DFT results

ScZnIn2 in P4/mmm by MACE-MPA-0 (machine-learned potential) -> volume 21 Å³/atom
Sn3GeTe4 in Pmmm by PBEsol -> volume 30 Å³/atom
zinc silicate-V in Imma, no. 74 by rigid-ion Morse (force field) -> volume 10 Å³/atom [observed: volume = 9.90 Å³/atom (diffraction)]
Ga2B2P3Sb in R3m, +3% biaxial strain in the (0001) plane by HSE06 -> volume 18 Å³/atom